Crystal & Symmetry & System & Functional & Remark & Result & experimental value \\
\hline
wurtzite AlSb & P6$_{3}$mc, hexagonal & - & DFT (r2SCAN) & - & density 4.19 g/cm³; energy above competing phases 8 meV/atom; cohesive energy 3.32 eV/atom & AlSb (F-43m): density 4.26 g/cm³ (300 K), cohesive energy 160 kcal/mol \\
zinc-blende GeC & F$\bar{4}$3m, cubic & temperature: 300 & DFT (r2SCAN) & - & lattice thermal conductivity in its best direction at 300 K by the Boltzmann equation in r2SCAN 287.06 W/(m K); mean lattice thermal conductivity with one isotope of each element at 300 K by the Boltzmann equation in r2SCAN 1171.45 W/(m K); share of the heat-carrying phonons' scattering that is by four-phonon collisions at 300 K by the Boltzmann equation in r2SCAN 2.0 %; free path beyond which half of the heat is carried at 300 K by the Boltzmann equation in r2SCAN 436.8 nm; lattice thermal conductivity along a at 300 K by the Boltzmann equation in r2SCAN 287.06 W/(m K); lattice thermal conductivity along b at 300 K by the Boltzmann equation in r2SCAN 287.06 W/(m K) & - \\
Ca$_{2}$Lu$_{3}$N$_{4}$ & R$\bar{3}$m, rhombohedral & - & DFT-PBEsol & - & magnetic moment 0.0 μB/atom & - \\
SrAgAs & P63/mmc & - & r²SCAN+rVV10 & - & volume 24 Å³/atom & volume 24.55 Å³/atom (diffraction) \\
HfWRe$_{2}$N$_{6}$ & C222$_{1}$, orthorhombic & (101) facet & DFT (r2SCAN) & perhaps lowered by a distortion & surface energy 2.5 J/m2 & - \\
Be$_{12}$SiB$_{6}$ & Cm, monoclinic & - & DFT-PBEsol & - & density 2.25 g/cm³; states at Fermi level 0.13 per eV per atom & - \\
InAl(BO3)2 & R-3 & - & DFT (r2SCAN) & - & density 4.72 g/cm³; energy above competing phases -7 meV/atom; cohesive energy 6.17 eV/atom & - \\
vacancy-ordered double perovskite Cs$_{2}$PtI$_{6}$ & - & - & hybrid DFT (HSE06) & - & calculated band gap 1.1 eV & band gap 1.3 eV (powder, experimental gap) \\
MgTiB$_{4}$ & Pmmm, orthorhombic & - & DFT (r2SCAN) & - & volume 9 Å³/atom & - \\
In6Te11Se4 & Cm & - & r²SCAN+rVV10 & - & shear modulus 17 GPa; Young's modulus 41 GPa & - \\
Ba2IrO3 & Immm & - & DFT (r2SCAN) & - & formation energy -2.1 eV/atom & - \\
TlAlO$_{2}$ & R32, rhombohedral & - & DD-RSH-CAM with spin-orbit coupling & - & calculated excess of the least direct gap over the band gap by DD-RSH-CAM 0.36 eV & - \\